Calculated properties

rhombohedral Sb$_2$Se$_3$ by r2SCAN+rVV10 (remark: without LO-TO splitting) -> highest phonon wavenumber at q = 0 (without LO–TO splitting) 211 cm⁻¹ [measured: Sb2Se3 (orthorhombic Pbnm, Pnma): highest zone-centre phonon = 213.3 cm⁻¹ (single crystal, Raman spectroscopy)]
PtGa2 (space group Fm-3m), on the lattice of PtSn2 by SCAN -> DOS within ~0.2 eV of E$_F$ 0.470 states/eV per atom, average Fermi velocity 8.235 10⁵ m/s
GeSb$_2$Te$_4$, isolated sheet by DFT-PBEsol -> computed band gap 0.4 eV
Zn2SeTe (space group C222), on the lattice of Mn2SeTe by RPBE -> computed band gap 1.0 eV [measured: unstrained ZnSe0.5Te0.5 (alloy, F-43m): band gap = 2.3 eV]
Al$_2$GaAs$_3$ (space group P3m1, trigonal) by GFN1-xTB (tight binding) -> atomic volume 22 Å3/atom
ilmenite-type ZnSiO$_3$, +1.5% [1$\bar{1}$00] uniaxial strain by DFT-PBE -> atomic volume 9 Å3/atom [measured: unstrained ZnSiO3 (C2/c): volume = 11.05 Å³/atom (diffraction)]
B1 MgO, (001) biaxial strain, ε = +2% by DFT-PBE (remark: without LO-TO splitting) -> highest phonon wavenumber at q = 0 (without LO–TO splitting) 412 cm⁻¹ [measured: unstrained MgO (rocksalt, Fm-3m): highest zone-centre phonon = 401 cm⁻¹ (powder, IR absorption)]
ScTaVCo (space group P4mm, tetragonal), at the lattice parameters of ScTaMnCo by DFT-PBE -> DOS within ~0.2 eV of E$_F$ 1.186 states/eV per atom, average Fermi velocity 2.266 10⁵ m/s, spin polarization near the Fermi level -13.19 %, max. atomic spin moment m$_s$ 0.901 Bohr magnetons
Mn$_3$FeGe$_4$ (space group R3, rhombohedral), P = 6 GPa by LAK -> magnetic moment 1.2 μB/atom
ordered ZnS$_{0.5}$Se$_{0.5}$ (space group P$\bar{4}$m2, tetragonal), (110) biaxial strain, ε = +0.8% by hybrid DFT (HSE06) -> computed lowest direct bandgap 2.579 eV
RbCdSb (space group P4/nmm, tetragonal) by DFT-PBEsol -> single-crystal elastic constant C44 8.73 GPa, ν (Hill average) 0.273, polycrystalline longitudinal sound velocity 2.703 km s⁻¹, transverse wave speed c$_T$ in a polycrystalline solid 1.510 km s⁻¹, elastic Debye temperature θ$_D$ 155.8 K
Ru$_5$Co$_3$Al$_8$ (space group Pmmm, orthorhombic), under +1.12% shear between [010] and [001] by DFT-PBEsol -> average nearest-neighbor distance ⟨d$_{NN}$⟩ 2.508 Å, minimum first-shell coordination distance d$_{min}$ of Ru 2.534 Å, longest Ru–neighbour distance in the first coordination sphere 2.961 Å